With HSE06@PBE, we obtain for rutile SnO2 (#136) (-3% (001) biaxial strain) a calculated band gap E_g of 3.0 eV. When unstrained SnO2 (rutile, P42/mnm) is measured, the band gap is 3.5 eV.

With PW91, we obtain for Li5Zr2 (R-3m) a ΔE_f of 0.4 eV atom⁻¹.

With PET-OMAD-S (machine-learned potential), we obtain for BaLi3 (Fm-3m) (remark: doubtful: the cell and its end members may not have kept one structure) a mixing energy relative to Ba and Li in the Im-3m structure of 96.49 meV per atom.

Calculations on Ir3Si (Pm-3m) with MACE-MPA-0 (machine-learned potential) yield a longitudinal wave velocity of the polycrystalline aggregate of 5.332 km s⁻¹, a transverse elastic wave velocity in the polycrystal of 2.651 km s⁻¹ and an elastic-constant Debye temperature T_D of 367.3 K.

With r2SCAN+D3(BJ), we obtain for CdCl2 (#166) (uniaxial strain ε = +2.4% along [11-20]) a calculated band gap E_g of 4.1 eV. Measurements on unstrained CdCl2 (R-3m) find a band gap of 6.4 eV (single crystal, near-normal-incidence reflectance).

With DFT-LDA, we obtain for KLiTe (#129) (remark: doubtful) a directionally averaged hole effective mass (harmonic mean) of 0.595 m_0.

Calculations on IrO2 (#136) (under an applied pressure of 4.5 GPa) with RPBE yield a calculated band gap E_g of 0.0 eV. As measured, IrO2 (rutile, P42/mnm) at ambient pressure has a band gap of 0 eV (metallic, no gap).

With GGA-PBEsol, we obtain for Ca2SO (P4/mmm) a polycrystalline shear modulus in the Voigt-Reuss-Hill approximation of 53.17 GPa, a Young's modulus E in the Hill approximation of 129.2 GPa, a frequency of the highest optical mode at Γ in the computed cell of 367.7 cm-1, a Poisson's ratio from the Hill-averaged bulk and shear moduli of 0.215, a longitudinal wave velocity of the polycrystalline aggregate of 7.124 km s⁻¹ and a transverse elastic wave velocity in the polycrystal of 4.290 km s⁻¹.